Compound & Symmetry & Functional & Volume [Å³ per atom] & lab value \\
\hline
cubic cesium thallium trichloride (CsTlCl3) & #225 & GGA-PBE & 36.5 & - \\
3R-MoS2 & R3m & MACE-MPA-0+D3(BJ) (machine-learned potential) & 17.5 & volume 17.68 Å³/atom (diffraction) \\